Calculated properties

crystal; symmetry; case; theory; remark; result; measured
LiScS2; P3m1; -; MACE-MPA-0 (machine-learned potential); -; ΔE_f -1.75 eV per atom; -
InAl2NP2; P3m1; -; r²SCAN; -; ΔE_f -0.58 eV per atom; -
reidite (ZrSiO4); I41/a; -; DD-RSH-CAM; -; median optical transition energy E_med 12.81 eV; -
CsNiCl3-type CsCdBr3; -; -; PET-OMat-S (machine-learned potential); -; ΔE_f -1.41 eV per atom; formation enthalpy = -743 kJ/mol, or -1.54 eV/atom (powder, 298.1 K, solution calorimetry)
ordered Ta0.5Nb0.5N; Pmma; (1,1) superlattice; WC; -; electronic DOS in a window of about ±0.4 eV centered on the Fermi energy 0.198 states/eV per atom; -
Al3 Hf1 Zr1; C2; (4,4) superlattice; r²SCAN; -; cell volume per atom 18.2 Å³/atom; -
Co1 Fe1 Mo1 Pt1; P4/nmm; (1,1) superlattice; WC; -; net magnetization 0.94 Bohr magnetons per atom; -
As5 P5 Sb2; Pm; (1,1) superlattice; PET-OMAD-S (machine-learned potential); -; ΔE_f 0.06 eV per atom; -
Co1 Fe1 Zr4; I422; -; MS2; doubtful: it includes the strain energy of another functional's geometry; ΔE_f -0.19 eV per atom; -
ordered Ta0.5Nb0.5Pd; Pmma; (1,1) superlattice; r²SCAN; -; average bond length from Nb to its 14 closest atoms 2.980 angstrom; -
Cl2 O4 Pb1 Sb2 Sn1; Amm2; -; LAK; -; cell volume per atom 19.6 Å³/atom; -
Fe3 Ir1 Ti4; P4/mmm; -; PET-OMat-S (machine-learned potential); -; K_0 185 GPa; -
Pt1 Se2; Pa-3; -; PET-OMAD-S (machine-learned potential); -; cell volume per atom 19.3 Å³/atom; Pt1 Se2 (P-3m1): volume = 20.18 Å³/atom (diffraction)
Ca1 Si4 U1; I-4m2; (1,1) superlattice; mTASK; -; net magnetization 0.49 Bohr magnetons per atom; -
Cu1 Hf1 Ru2; P4/mmm; -; HSE; -; electronic DOS in a window of about ±0.4 eV centered on the Fermi energy 0.671 states/eV per atom; -
Ca1 Cu2 Mg1; P4/mmm; -; SCAN+rVV10; -; electronic DOS in a window of about ±0.4 eV centered on the Fermi energy 0.417 states/eV per atom; -